Tl4Sn5S12 (P-1): theory against experiment

Volume
- calculated, r2SCAN+rVV10: 25.48 Å³/atom
- measured: 25.54 Å³/atom (293 K, diffraction)

Band gap
- calculated, r2SCAN+rVV10: 1.53 eV
- calculated, HSE06: 2.08 eV
- measured: 1.51 eV

Density
- calculated, r2SCAN+rVV10: 5.57 g/cm³
- measured: 5.57 g/cm³ (triclinic, calculated from X-ray cell)